DFT results

Calculations on GaIn2P3 (P3m1) with DFT-LDA yield a calculated bandgap energy of 0.45 eV. Calculations on ordered Ba0.5Sr0.5TiO3 (R3m) with DFT (PBE) yield a calculated bandgap energy of 2.13 eV. As measured, Ba0.5Sr0.5TiO3 (alloy, Pm-3m) has a band gap of 3.46 eV (film, optical absorption edge). Calculations on SiGe7 (P-43m) with HSE03 yield a calculated bandgap energy of 0.69 eV. Calculations on GaCuIBr3 (Cm) with vdW-DF-cx (remark: doubtful: the gap is so narrow that the bands may be crossed or inverted) yield a calculated bandgap energy of 0.13 eV. With HSE06@PBE, we obtain for a 2D form of SnPbO2 (P4mm) (1-layer slab) a calculated bandgap energy of 3.43 eV. With HSE06 hybrid DFT, we obtain for Al2NP (Pmc2_1) a calculated bandgap energy of 1.37 eV. With DFT (PBE), we obtain for tantalum pentoxide(010) surface (Cmmm) (19.5 Å slab) a calculated bandgap energy of 0.91 eV. Experimentally, bulk Ta2O5 (phase not stated) has a band gap of 3.9 eV. Calculations on inverse perovskite rubidium auride oxide with HSE06@PBE yield a calculated bandgap energy of 1.37 eV.